DFT results

At the Stillinger-Weber (force field) level, ordered CdSe0.5Te0.5 (space group P-4m2) shows a volume of 30.7 Å³ per atom.

According to LDA+U, Ba2ErSbO6 (space group Fm-3m) has a volume of 14.3 Å³ per atom. In the lab, Ba2ErSbO6 (Fm-3m) shows a volume of 14.80 Å³/atom (diffraction).

At the r2SCAN level, Zn4Cu (space group I4/mmm) (remark: without LO-TO splitting) shows a top optical phonon of 202 cm⁻¹.

According to r2SCAN+rVV10, GeSc2S4 (space group R3m) (remark: without LO-TO splitting) has a top optical phonon of 375 cm⁻¹.

At the optB86b-vdW level, TiPtAl5 (space group P4/mmm) shows a computed band gap of 0.00 eV.

According to MACE-MPA-0 (machine-learned potential), MgScAlO4 (space group R3m) has a volume of 11.1 Å³ per atom.

At the LDA level, KTlSe2 (space group I4/mcm) shows an energy of formation of -0.67 eV per atom.

According to r2SCAN, InVO2 (space group R-3m) (+1.5% shear strain between [0001] and [1-100]) (remark: without LO-TO splitting) has a top optical phonon of 501 cm⁻¹.